Simulation summary

1. SnS (#11): r²SCAN r2SCAN electronic dielectric constant 15.90 [measured: SnS (Pnma): electronic permittivity = 14 (single crystal, along c, 300 K, oscillator fit to polarised far-infrared reflectivity)]
2. ZnInGaSe₄ (#82): r²SCAN r2SCAN electronic dielectric constant 6.82